First-principles data

## Ca-Cu compound Ca4Cu (space group P-1, triclinic), Li_Cu center, 1-in-6 replacement
r²SCAN+SOC results
DOS within ~0.4 eV of E_F: 0.919 states/eV per atom

## Sc2S (space group P4/nmm), (101) surface, 10.1 Å film
DFT-PBEsol results
surface energy γ: 1.4 J/m^2

## MgZn2S2Te (space group P3m1, trigonal), neutral Mg_Zn center (next to 1 S and 3 Te), relative to the pure elements, supercell of 54 atoms
DFT-PBEsol results
ΔE_f: -0.6 eV

## CuTeSe (001) surface (space group P213, cubic), 9.4 Å slab
DFT (r2SCAN) results
work function Φ: 5.2 eV

## yttrium iridium phosphide YIr2P2, slab model of the (100) surface, film thickness ~8 Å, plane indexed on the ordered lattice, Co replacing the outermost Ir atoms
DFT-PBEsol results
DOS within ~0.2 eV of E_F: 0.620 states/eV per atom

## barium indium oxide BaIn2O4 (space group P21/m, monoclinic), Tl_In center (site 1 of 2), 1-in-8 replacement
hybrid DFT (HSE06) results
calculated max. energy gap near E_F: 3.250 eV
calculated energy gap between occupied and unoccupied states: 3.250 eV
measured: undoped BaIn2O4 (monoclinic, P21/c): band gap 2.8 eV (powder, diffuse reflectance)

## LiAgCuTaTe4 (space group P222, orthorhombic)
PET-OMat-S (machine-learned potential) results
formation enthalpy: -0.4 eV/atom

## rubidium molybdenum chloride RbMoCl6 (space group R-3m, rhombohedral)
optPBE-vdW results
net magnetization: 0.1 μB/atom

## Cu2AlGaBr8 (space group C2)
PET-OMat-S (machine-learned potential) results
volume per atom: 32 A^3/atom

## Mg-Nb-Ru-Al compound MgNbRuAl (space group F-43m, cubic), neutral Al_Nb center, 32-atom supercell
TASK results
remark: doubtful: the moment doesn't fit the electron count, so bands are partly filled on this k-mesh
total magnetization of the cell: 0.651 Bohr magnetons
largest atomic spin magnetic moment: 0.041 Bohr magnetons

## Sn3PtS7Se (space group Cm, monoclinic), Sb_S center (site 4 of 5), 1-in-14 replacement
DFT-PBEsol results
energy of substitution: 1.4 eV

## GaAl2P3 (space group C2221), (110) surface, 5.2 Å film
HISS results
calculated electronic band gap: 2.7 eV

## barium strontium aluminum germanide BaSrAl4Ge4 (space group Cmmm, orthorhombic)
DFT-PBEsol results
formation enthalpy: -0.4 eV/atom

## lanthanum antimonide La2Sb (space group P4/nmm, tetragonal), (101) facet, 4.1 Å slab
DFT-PBEsol results
DOS within ~0.2 eV of E_F: 1.208 states/eV per atom

## lanthanum rhodium silicide LaRhSi (space group P213, cubic), (001) facet, 6.3 Å slab
DFT-PBEsol results
DOS within ~0.2 eV of E_F: 0.622 states/eV per atom

## scandium nickel bromide Sc7NiBr12 (space group R-3, rhombohedral), neutral V_Br center (site 2 of 2), 40-atom supercell
DFT (r2SCAN) results
remark: doubtful
total magnetization of the cell: 3 Bohr magnetons

## La-Fe-Al compound LaFeAl4 (space group Pmma, orthorhombic)
r²SCAN+SOC results
DOS within ~0.4 eV of E_F: 0.560 states/eV per atom

## NaPb4B3N6 (space group Im-3m, cubic)
DFT-PBEsol results
volume per atom: 15 A^3/atom

## Sc-Rh-Pt compound ScRhPt2 (space group P4/mmm, tetragonal), neutral V_Pt center, relative to the pure elements, supercell of 32 atoms
WC results
remark: doubtful: it includes the strain energy of another functional's geometry
ΔE_f: 2.8 eV

## CaCuAl (space group Pnma)
DFT-PBEsol results
Debye characteristic temperature from elastic data: 363.0 K

## Sr-Ca-Pt compound SrCa2Pt (space group Pnma, orthorhombic), neutral Ca_i center, 32-atom supercell
DFT (r2SCAN) results
remark: doubtful: the moment doesn't fit the electron count, so bands are partly filled on this k-mesh
total magnetization of the cell: 1.75 Bohr magnetons
largest atomic spin magnetic moment: 0.045 Bohr magnetons

## Pd-Au-Ga compound Pd3Au3Ga2 (space group P-62m, hexagonal), (10-10) facet, 18.3 Å slab
DFT-PBEsol results
surface energy γ: 1.3 J/m^2

## silver gold tin antimonide AgAu3Sn4Sb4 (space group P-43m, cubic)
HISS results
calculated electronic band gap: 0.0 eV

## MgCN2 (space group R-3m, rhombohedral)
r²SCAN+rVV10 results
formation enthalpy: -0.8 eV/atom
measured: formation enthalpy -61 kcal/mol (298 K)